Ba<sub>3</sub>SrW<sub>2</sub>O<sub>6</sub>F<sub>8</sub> (P1) was studied in DFT-PBEsol, where its V/N equals 15.0 Å³/atom.

Within DFT (LDA), Ru<sub>2</sub>VO<sub>6</sub> (Cmmm) is found to have a calculated bandgap energy of 0.00 eV.

Within PBEsol+SOC, Mn<sub>2</sub>SiSe<sub>4</sub> (I-42m) is found to have a calculated minimum vertical band gap of 1.540 eV.

Cr<sub>4</sub>Zn<sub>2</sub>CAs (P-3m1) was studied in DFT (LDA), where its near-Fermi-level density of states (DOS, window half-width ≈ 0.2 eV) equals 1.068 states/eV per atom and its maximum site-projected spin moment equals 0.000 μB.

Within DFT-PBEsol, Mg<sub>2</sub>Co<sub>3</sub>Ga (R-3m) is found to have a total magnetic moment per atom of 0.60 Bohr magnetons per atom.

WCo3Si5 (I-4m2) (+0.8% biaxial strain in the (001) plane) was studied in r²SCAN+rVV10, where its near-Fermi-level density of states (DOS, window half-width ≈ 0.2 eV) equals 0.263 states/eV per atom, its total energy per atom referenced to zero strain equals 1.526 meV/atom and its average of the two in-plane principal stresses (tension taken as positive) equals 2.529 GPa.

Within rVV10, XeF<sub>4</sub> (I4/m) is found to have a calculated bandgap energy of 2.91 eV.

MgBi<sub>2</sub>O<sub>6</sub> (P-42<sub>1</sub>m) was studied in SevenNet-0 (machine-learned potential), where its Hill shear modulus equals 43.38 GPa, its E<sub>VRH</sub> equals 115.0 GPa, its C11 equals 135.9 GPa, its C12 equals 93.71 GPa, its C13 equals 83.55 GPa and its C33 equals 206.5 GPa.

Na<sub>2</sub>CaBe<sub>2</sub>F<sub>8</sub> (R-3m) was studied in PET-MAD-S 1.6 (machine-learned potential), where its C44 equals 13.33 GPa, its Hill-averaged Poisson ratio equals 0.341, its speed of sound (longitudinal, polycrystalline) equals 5.494 km s⁻¹, its polycrystalline transverse sound velocity equals 2.700 km s⁻¹ and its Debye temperature derived from elastic moduli equals 407.4 K.

Sc<sub>4</sub>CSeS<sub>2</sub> (Imma) (ordered Imma structure with 62% unlike-atom pairs) was studied in BEEF-vdW (remark: doubtful: it includes the strain energy of another functional's geometry), where its relative energy vs. Cmmm ordering equals 71.13 meV/atom.

davemaoite (CaSiO<sub>3</sub>) (Pm-3m) ((001) plane strained biaxially by -1.5%) was studied in TPSS (remark: doubtful), where its m<sub>h</sub>* (harmonic average over directions) equals 0.891 mₑ.

Within DFT-r2SCAN, CrB-type NbB ((001) plane strained biaxially by +2.25%) is found to have a length of lattice vector a of 3.371 Å, a b of 8.940 Å, a c-axis lattice parameter of 3.130 Å, a density of 7.305 g/cm3, a mean nearest-neighbour distance of 2.146 Å and a shortest B–X distance (X in the first shell) of 1.860 Å. Measurements on NbB (Cmcm) find a = 3.296, b = 8.722, c = 3.165 Å (polycrystal, 295 K, powder X-ray diffraction, on the paper's own axes). Measurements on unstrained NbB (δ, orthorhombic, Cmcm) find a density of 7.57 g/cm³ (theoretical density).